Computed values

Calculations on SiTe3 (space group P21/c) with r2SCAN+rVV10 yield a formation energy from the elements of -0.04 eV per atom.

With r²SCAN, we obtain for RuAu2O3 (space group C2/m, #12) a calculated Eg of 0.21 eV.

Calculations on MnCoYF7 (space group Pna21, #33) with r2SCAN+U yield a density of 4.45 g/cm3 and a decomposition energy (negative if stable) of 28 meV/atom.

With r²SCAN, we obtain for VPd2 (space group C2/c) a formation energy from the elements of -0.28 eV per atom.

With r2SCAN+rVV10, we obtain for Ga2Ag3P3 (space group P63, #173) a V/N of 19.6 A^3/atom.

Calculations on Ti3HfO5 (space group P21, #4) with r2SCAN+U yield a density of 6.53 g/cm3, a decomposition energy (negative if stable) of 90 meV/atom and a D(EF) of 0.06 per eV per atom.

Calculations on the (111) face of Sn5In3Li3 (space group P-42m, #111) with r2SCAN+rVV10 yield a surface energy σ of 0.62 J/m².

With PBEsol+DMFT at 600 K with a fixed double counting, we obtain for VTiSr2N4 (space group P4mm, #99) (double counting: fixed, bands: pbesol, kelvin: 600) a spectral weight on magnetic ions normalised to the total at the poorer edge of the DMFT energy gap, assigned 0 if there is no gap or a broad band sets it of 0.00 %.

Calculations on ZrHf7O16 (space group P1, #1) with PBE0 yield a calculated Eg of 6.70 eV.

With HSEsol, we obtain for CdLi2Ge (space group F-43m, #216) (remark: without spin-orbit coupling) a calculated Eg of 0.12 eV.

With r²SCAN, we obtain for CaAl5P3 (space group P21/c) a density of 2.43 g/cm3, a decomposition energy (negative if stable) of 75 meV/atom, a cohesive energy (E_coh) of 3.95 eV per atom and a D(EF) of 0.15 per eV per atom.

Calculations on Mn4Si2B (space group I4/mmm, #139) with r²SCAN yield a B0 of 96 GPa.

With r2SCAN+U, we obtain for FeZnO2 (space group P-4m2, #115) a V/N of 12.1 A^3/atom.

Calculations on PuCmFe4 (space group P-3m1, #164) with r²SCAN yield a highest magnetic moment on any atom of 7.22 Bohr magnetons, a net magnetization of 0.45 T, an abs((N_↑ − N_↓)/(N_↑ + N_↓)) at EF of 70 % and an energetic preference for ferromagnetism over the lowest-lying alternative ordering of -209 meV per magnetic atom.

With AFQMC on the volume (with the RPA's size correction and r2SCAN's curve), we obtain for distrontium germanide (Sr2Ge) (space group Fm-3m, #225) an AFQMC equilibrium volume of 36.65 A^3/atom and a B0 (AFQMC) of 31 GPa. When Sr2Ge (Pnma) is measured, the volume is 33.67 Å³/atom (diffraction).

Calculations on RuFe3Sr2Si4 (space group P1, #1) (double counting: fixed, bands: r2scan, kelvin: 600) with r2SCAN+DMFT at 600 K with a fixed double counting, paramagnetic yield an energy gap from paramagnetic DMFT of 0.0 eV, a max. long-lived local moment mz (DMFT, PM phase) of 0.97 Bohr magnetons and a largest instantaneous local magnetic moment along one axis from DMFT of 1.95 Bohr magnetons.

Calculations on Co3NiS4 (space group R3m, #160) with r2SCAN+rVV10 yield a density of 5.78 g/cm3, a cohesive energy (E_coh) of 4.44 eV per atom and a D(EF) of 0.535 per eV per atom.

Calculations on MnAlB3O7 (space group C2/m) with r2SCAN+U yield a G-modulus of 100 GPa and an elastic modulus of 258 GPa.

With r²SCAN, we obtain for D8m pentatungsten trisilicide a density of 14.58 g/cm3, a decomposition energy (negative if stable) of 20 meV/atom, a cohesive energy (E_coh) of 6.89 eV per atom and a D(EF) of 0.46 per eV per atom. When W5Si3 (I4/mcm) is measured, the density is 14.56 g/cm³ (W5Si3-type, D8m, X-ray).

With r²SCAN, we obtain for Cr3NbC3 (space group R3m, #160) a formation energy from the elements of -0.15 eV per atom.

With r²SCAN, we obtain for Mn5Si3N8 (space group P-4, #81) a formation energy from the elements of -0.87 eV per atom.

Calculations on SbO2 (space group Cm) (no spin) with r²SCAN yield a calculated lowest direct bandgap of 1.57 eV. In the lab, SbO2 (Pna21) shows a band gap of 3.26 eV (powder, UV-vis absorption at room temperature).

With r2SCAN+U, we obtain for Fe12NaCs3O20 (space group Fm-3, #202) a stabilisation energy of non-collinear magnetic order with respect to the lowest-energy collinear order of 9.1 meV per magnetic atom, a stabilisation energy of non-collinear magnetic order at fixed crystal structure of 10.9 meV per magnetic atom, an energy lowering from the most stable planar or collinear to a non-coplanar spin structure of 2.8 meV per magnetic atom, a stabilization energy of the most stable spin configuration found, collinear or not, relative to the trial's own configuration of 9.8 meV per magnetic atom, an angle between the closest noncollinear magnetic moments of 144 deg and a net magnetisation per magnetic atom with non-collinear spins allowed of 0.00 Bohr magnetons.

Calculations on V3Te2Se (space group P63/mmc) with r2SCAN+rVV10 yield a V/N of 21.2 A^3/atom.